{"formula": "thortveitite-type Cd2As2O7", "case": "under biaxial strain of -0.75% in the (001) plane", "xc": "PBE", "maximum first-shell bond length around oxygen [angstrom]": 1.761, "lattice strain Δd/d_0 of the (001) planes [%]": 0.925}
{"formula": "ZrNbN2", "sg": "P4/mmm, #123", "case": "under biaxial strain of +3.6% in the (001) plane", "xc": "PW91", "mean atomic volume [Å³/atom]": 12}
{"formula": "LiFeMo2O8", "sg": "P-1", "xc": "PBE+U", "mean atomic volume [Å³/atom]": 14, "measured": "volume = 13.14 Å³/atom (173 K, diffraction)"}
{"formula": "ordered Sn0.25Ge0.75S", "sg": "C2/m, #12", "case": "under biaxial strain of -3% in the (001) plane", "xc": "r2SCAN", "maximum first-shell bond length around germanium [angstrom]": 3.107, "lattice strain Δd/d_0 of the (001) planes [%]": 2.394}
{"formula": "ordered Si3.5Ge0.5C3", "sg": "Imm2, #44", "xc": "PET-OMat-S (machine-learned potential)", "modulus of rigidity (Hill average) [GPa]": 142.4, "aggregate Young's modulus Y (VRH) [GPa]": 335.7}
{"formula": "ZrPbS", "sg": "P4/nmm, #129", "case": "pressure: 1 GPa", "xc": "PBEsol", "volume strain ε_V [%]": -1.046}
{"formula": "Cs3NbO8", "sg": "I-42m, #121", "xc": "MACE-MPA-0 (machine-learned potential)", "formation energy from the elements [eV atom⁻¹]": -1.5}
{"formula": "WN", "sg": "F-43m, #216", "case": "pressure: 8 GPa", "xc": "PBEsol", "remark": "doubtful: it includes the strain energy of another functional's geometry", "ΔH relative to the WC structure type [meV per atom]": 464.9}